r2SCAN meta-GGA gives platinum nickel silicide (PtNiSi₂) in Pmn2₁, no. 31 (-0.8% (100) biaxial strain) a DOS within ~0.2 eV of E_F of 0.258 states/eV per atom.

PBE+D3 predicts that In₂NP in P6̄m2, no. 187 (remark: doubtful) has a DOS within ~0.2 eV of E_F of 0.185 states/eV per atom.

DFT (PBEsol) predicts that barium titanium tantalum oxide (Ba₂TiTaO₆) in P4/mmm, no. 123 (+1% biaxial strain parallel to (001), zero out-of-plane strain) has a DOS within ~0.2 eV of E_F of 0.222 states/eV per atom, a total energy per atom referenced to zero strain of 3.208 meV per atom and a direction-averaged in-plane stress σ_ip (positive for tension) of 4.308 GPa.

DFT (PBE) gives LiMgSn in P63/mmc a DOS within ~0.2 eV of E_F of 0.383 states/eV per atom.

As measured, MnSi (P213) has a C11 of 316.5 GPa (cubic B20, single crystal, 300 K, resonant ultrasound spectroscopy) and a C12 of 85.23 GPa (single crystal, 6.5 K, ultrasonic pulse-echo). DFT (PBE) predicts that B20 MnSi in P2₁3, no. 198 has a DOS within ~0.2 eV of E_F of 0.601 states/eV per atom, a spin polarization around the Fermi energy of -55.02 %, a modulus of rigidity (Hill average) of 142.9 GPa, an E_Hill of 348.4 GPa, a C11 of 394.7 GPa and a C12 of 112.9 GPa.

vdW-DF-cx gives titanium niobium nitride (TiNbN₂) in C2/m, no. 12 (uniaxial strain ∥ [010]: -0.75%) a DOS within ~0.2 eV of E_F of 0.421 states/eV per atom.

DFT (PBE) gives InB₃Sb₄ in R3m, no. 160 a DOS within ~0.2 eV of E_F of 0.316 states/eV per atom.

LAK predicts that vanadium molybdenum cobalt silicide (VMoCo₂Si₂) in P4̄m2, no. 115 (at 6 GPa) (remark: doubtful) has a DOS within ~0.2 eV of E_F of 0.911 states/eV per atom.

r2SCAN+rVV10 gives ZrTaCN in R3m, no. 160 a DOS within ~0.2 eV of E_F of 0.289 states/eV per atom and a mean carrier speed at the Fermi energy of 7.686 10⁵ m/s.

DFT (PBEsol) gives Te in Pm3̄m, no. 221 a DOS within ~0.2 eV of E_F of 0.534 states/eV per atom and a mean carrier speed at the Fermi energy of 16.40 10⁵ m/s.

RPBE gives rock salt ZrC in Fm3̄m, no. 225 (uniaxial strain ∥ [001]: +1.5%) a DOS within ~0.2 eV of E_F of 0.154 states/eV per atom, a mean carrier speed at the Fermi energy of 5.548 10⁵ m/s, a total energy per atom referenced to zero strain of 3.502 meV per atom and a uniaxial normal stress (compression negative) of 5.702 GPa.

DFT-LDA gives intermetallic PtCo₅Pd₂ in P3m1, no. 156 a DOS within ~0.2 eV of E_F of 0.942 states/eV per atom, a spin polarization around the Fermi energy of -42.53 % and a largest atomic spin magnetic moment of 1.763 μ_B.

DFT (PBEsol) predicts that CoCdSb2S2 in Pm has a DOS within ~0.2 eV of E_F of 0.240 states/eV per atom.

r2SCAN+rVV10 gives rock salt HgTe in Fm3̄m, no. 225 a DOS within ~0.2 eV of E_F of 0.559 states/eV per atom and a mean carrier speed at the Fermi energy of 7.975 10⁵ m/s.

MS2 predicts that zirconium titanium platinum silicide (ZrTiPt₂Si₄) in Pm, no. 6 (+1.5% (010) biaxial strain) has a DOS within ~0.2 eV of E_F of 0.337 states/eV per atom.

rVV10 predicts that ScVSe2Te2 in P-6m2 has a DOS within ~0.2 eV of E_F of 0.649 states/eV per atom, a spin polarization around the Fermi energy of -3.27 % and a largest atomic spin magnetic moment of 1.001 μ_B.

PW91 predicts that a 2D slab of SnSeTe has a DOS within ~0.2 eV of E_F of 0.382 states/eV per atom.

DFT (PBEsol) predicts that orthorhombic PtGe (+1.6% (001) biaxial strain) has a DOS within ~0.2 eV of E_F of 0.237 states/eV per atom, a total energy per atom referenced to zero strain of 5.640 meV per atom and a direction-averaged in-plane stress σ_ip (positive for tension) of 3.622 GPa.

PW91 predicts that intermetallic HfMo in P6̄m2, no. 187 (at the lattice parameters of HfV) has a DOS within ~0.2 eV of E_F of 1.262 states/eV per atom and a mean carrier speed at the Fermi energy of 3.390 10⁵ m/s.

revPBE gives ZrSe2 in Fm-3m (remark: doubtful) a DOS within ~0.2 eV of E_F of 0.447 states/eV per atom.

DFT (PBE) predicts that Ga2AlNAs2 in P3m1 (+1.5% biaxial strain in the (0001) plane) has a DOS within ~0.2 eV of E_F of 0.100 states/eV per atom, a total energy per atom referenced to zero strain of 3.526 meV per atom and a direction-averaged in-plane stress σ_ip (positive for tension) of 2.132 GPa.

DFT (PBE) gives PtNi3 in C2/m a DOS within ~0.2 eV of E_F of 1.646 states/eV per atom, a spin polarization around the Fermi energy of -68.58 % and a largest atomic spin magnetic moment of 0.702 μ_B.

DFT (PBEsol) predicts that Co3GeSi2 in Cmmm (+2% biaxial strain in the (010) plane) has a DOS within ~0.2 eV of E_F of 0.894 states/eV per atom, a spin polarization around the Fermi energy of -54.98 %, a largest atomic spin magnetic moment of 0.583 μ_B, a total energy per atom referenced to zero strain of 5.743 meV per atom and a direction-averaged in-plane stress σ_ip (positive for tension) of 3.959 GPa.

DFT (PBE) predicts that a 2D slab of GaSbTe₃ has a DOS within ~0.2 eV of E_F of 0.377 states/eV per atom.

DFT-LDA gives B2 TiCo a DOS within ~0.2 eV of E_F of 1.300 states/eV per atom, a mean carrier speed at the Fermi energy of 3.132 10⁵ m/s and a largest atomic spin magnetic moment of 0.517 μ_B.

DFT-LDA gives tantalum telluride (TaTe₂) in P6₃/mmc, no. 194 a DOS within ~0.2 eV of E_F of 0.772 states/eV per atom.

DFT (PBEsol) gives Hg₂PF in R3m, no. 160 a DOS within ~0.2 eV of E_F of 0.215 states/eV per atom and a mean carrier speed at the Fermi energy of 5.433 10⁵ m/s.

DFT (PBEsol) predicts that intermetallic ScAuZn in Cmcm, no. 63 has a DOS within ~0.2 eV of E_F of 0.414 states/eV per atom, a modulus of rigidity (Hill average) of 40.21 GPa, an E_Hill of 107.8 GPa, a Poisson's ratio (Voigt–Reuss–Hill average) of 0.340, a longitudinal wave speed c_L in a polycrystal of 4.137 km s⁻¹ and a shear sound speed (polycrystalline) of 2.037 km s⁻¹.

rev-vdW-DF2 gives GaBNP in P3m1, no. 156 a DOS within ~0.2 eV of E_F of 0.152 states/eV per atom and a mean carrier speed at the Fermi energy of 11.91 10⁵ m/s.

r2SCAN meta-GGA predicts that intermetallic Li₂Mg₄CoAu in R3̄m, no. 166 has a DOS within ~0.2 eV of E_F of 0.501 states/eV per atom.

DFT (PBEsol) gives W2CuAl5 in P4/mmm (remark: doubtful) a DOS within ~0.2 eV of E_F of 0.123 states/eV per atom.

DFT (PBEsol) predicts that ZrN in P63/mmc (+1% uniaxial strain along [0001]) has a DOS within ~0.2 eV of E_F of 0.278 states/eV per atom.